First-principles data

LDA run on tetragonal PbTiO3 (lead titanate) [#99] (remark: without LO-TO splitting) finished: highest zone-center phonon = 614 cm-1 [experiment: highest zone-centre phonon = 794 cm⁻¹ (tetragonal, single crystal, A1(LO3) mode, Raman)]
rigid-ion Morse (force field) run on rhombohedral MgZn4O5 [#166], ε_biax = -1% in the (0001) plane finished: volume = 9.0 Å³/atom
MACE-MPA-0 (machine-learned potential) run on trigonal Ni2Ga3 [#164] finished: volume = 14.2 Å³/atom [experiment: volume = 13.89 Å³/atom (diffraction)]
MACE-MPA-0 (machine-learned potential) run on trigonal BAlPSb [#156] finished: elastic constant C44 = 18.76 GPa, Poisson's ratio (Hill average) = 0.338, longitudinal speed of sound in a polycrystal = 5.070 km/s, transverse speed of sound in a polycrystal = 2.506 km/s, elastic Debye temperature = 321.2 K
PET-MAD-S 1.6 (machine-learned potential) run on Cd4SSe2Te [P3m1], P3m1 order with 10% unlike pairs finished: volume = 29.4 Å³/atom
PBE run on orthorhombic MnFe2Pd3Ni6 [#25] finished: density of states within about 0.4 eV of the Fermi level = 0.734 states/eV per atom, spin polarisation near the Fermi level = -43.69 %, largest spin moment on one atom = 3.496 μB
LDA run on B8 barium oxide finished: calculated smallest direct gap = 2.410 eV [experiment: BaO (NaCl type, Fm-3m): smallest direct gap = 3.98 eV (single crystal, 2 K, direct gap at X point)]
PET-MAD-S 1.6 (machine-learned potential) run on rhombohedral TaTi4C5 [#166], ε_biax = +0.75% in the (0001) plane finished: volume = 10.5 Å³/atom
r2SCAN run on WTiCSi [R3m] finished: density of states within about 0.2 eV of the Fermi level = 0.692 states/eV per atom, mean Fermi velocity = 3.931 10⁵ m/s
r2SCAN run on TaVRu2 [P4/mmm], -1.5% biaxial strain in the (001) plane finished: density of states within about 0.2 eV of the Fermi level = 0.766 states/eV per atom, mean Fermi velocity = 4.197 10⁵ m/s, mean in-plane stress, positive in tension = -5.853 GPa
PBE run on PbZnTe2, atomically thin sheet (remark: doubtful) finished: ionization potential = 5.46 eV
PBEsol run on cubic BaTiS3 (barium titanium sulfide) [#221] finished: volume = 21.7 Å³/atom [experiment: BaTiS3 (P63/mmc): volume = 22.92 Å³/atom (diffraction)]
HSE06@PBE run on orthorhombic AlB2N3 [#44], sheared by +2.25% between the [010] and [001] axes finished: calculated smallest direct gap = 4.726 eV
PET-MAD-S 1.6 (machine-learned potential) run on monoclinic SnGeSi2O8 [#5], ε_biax = +1.5% in the (001) plane finished: volume = 15.6 Å³/atom
SCAN run on Eu2ZnAl3 [R-3m] finished: largest spin moment on one atom = 6.627 μB
PET-OMat-S (machine-learned potential) run on ZrTi3O8 [C222], -2.4% biaxial strain in the (100) plane finished: volume = 12.2 Å³/atom